We ran HSE06 on O_F in Cs2NaTlF6 in Fm-3m (4.17% O-doped) (remark: doubtful) and found that its calculated widest gap near the Fermi level is 3.718 eV.
When neutral Va_Co (4-fold site) in Ti4Co7Ge6 in Im-3m (supercell size: 34 atoms) is calculated with LDA (remark: doubtful: the average over energy may be far from the value at the Fermi level itself, and can even change the other way), the density of states within about 0.4 eV of the Fermi level is 0.711 states/eV per atom.
When Ge_Sn in Sr2SnO4 in P4_2/ncm (site fraction 1/4) is calculated with HSE06 (remark: doubtful: this method may have relaxed the cell to another structure than the given one), the calculated widest gap near the Fermi level is 4.573 eV and the calculated gap between filled and empty levels is 4.573 eV. In the lab, undoped Sr2SnO4 (Cmce) shows an optical gap of 4.6 eV (roughly, at an unstated temperature, by optical absorption).
We ran r2SCAN on the (010) surface of ScWN3 in P21/m (6.9 Å film) and found that its surface energy is 1.4 J/m2.
We ran HSE06 on Pb substituting for Ca in CaC2N2S2 in P-1 (1 in 6) and found that its lattice constant a is 5.922 Å, its lattice constant b is 5.922 Å, its lattice constant c is 7.915 Å, its mean distance from the doped site to its 4 nearest neighbours is 2.739 Å and its change in volume per atom is 1.781 %.
We ran vdW-DF on a (110) slab of FeIr2Ni8 in C2/m (6.8 Å slab) and found that its work function is 4.6 eV.
We ran r2SCAN on a (101) slab of Mg2Y3Sc in P4/mmm (7.0 Å slab) (remark: doubtful: the cells may differ in a second way, such as a distortion that only some of them made, so their differences needn't come from the stated change) and found that its work function is 3.2 eV.
When Cd_Ag in AgCNS in Pnnm (site fraction 1/8) is calculated with PBEsol, the substitution energy is 0.8 eV.
We ran MS-B86bl on neutral La_i in La3Rh4Ga2 in C2/m (vs. pure elements, 27 atoms/cell) (remark: doubtful: it includes the strain energy of another functional's geometry) and found that its formation energy is 1.7 eV.
When Ta2Mo4B3C in Amm2 is calculated with rev-vdW-DF2 (remark: doubtful: it includes the strain energy of another functional's geometry), the energy of mixing from TaMo2B2 and TaMo2C2 in the P4/mbm structure is 43.57 meV/atom.
We ran MS2 on WMoSe2Te2 in Cm and found that its hole mass (harmonic mean over directions) is 1.764 m_e.
When Bi_Mo (site 1 of 2) in ordered W0.5Mo0.5Se0.5Te1.5 in P3m1 (site fraction 1/6) is calculated with SevenNet-l3i5 (machine-learned potential) (remark: doubtful: it includes the strain energy of another functional's geometry), the substitution energy is 2.6 eV.
When a (110) slab of AgCu6 in Immm (10.5 Å slab) is calculated with HSE06, the calculated band gap is 0.0 eV.
We ran r2SCAN on neutral Al_Ti (next to 6 Al, 1 Pt and 7 Ru) in Ti2Ru4PtAl3 in R3m (vs. pure elements, 30 atoms/cell) and found that its formation energy is 0.4 eV.
We ran r2SCAN on Zn_Mn in Ac2MnNiO6 in C2/m (site fraction 1/4) and found that its net spin moment of the cell is 15 μB and its largest spin moment on one atom is 2.811 μB.
When PtPd4AgAu3 in Imm2 is calculated with r2SCAN, the density is 15.16 g/cm³, the mean distance to the nearest neighbour is 2.804 Å, the lattice constant a is 3.957 Å, the lattice constant b is 8.543 Å, the lattice constant c is 8.548 Å and the mean distance from Ag to its 12 nearest neighbours is 2.841 Å.
When ordered CaMg1.5Zn0.5 in R-3m is calculated with mBEEF, the density of states within about 0.4 eV of the Fermi level is 0.614 states/eV per atom.
We ran OFR2 on As_Si in Co2ZrSi2 in I4/mmm (site fraction 1/10) and found that its density of states within about 0.4 eV of the Fermi level is 0.576 states/eV per atom.
We ran PBEsol on CaAlF6 in Fm-3m and found that its volume is 16 Å³/atom.
When a neutral Pd-on-Ni antisite in SrPdNiZn in R3m (32-atom cell, from the pure elements) is calculated with r2SCAN+rVV10, the formation energy is -0.9 eV.
When a neutral La interstitial in Mg2LaZn4 in I4/mmm (28-atom cell) is calculated with rMS-RPBEl, the density of states within about 0.4 eV of the Fermi level is 0.466 states/eV per atom.
When the (110) surface of ZnBr2 in I-42d (8.2 Å film) is calculated with SOGGA, the ionization energy is 7.0 eV.
We ran PBEsol on neutral Va_S (next to 4 Cd) in MgCd5S2Se4 in R3 (vs. pure elements, 24 atoms/cell) and found that its formation energy is 2.9 eV.
We ran r2SCAN on Zn_Cu (next to 4 Al and 10 Cu) in Ru2Cu7Al3 in P3m1 (3.57% Zn-doped) and found that its density of states within about 0.4 eV of the Fermi level is 0.480 states/eV per atom.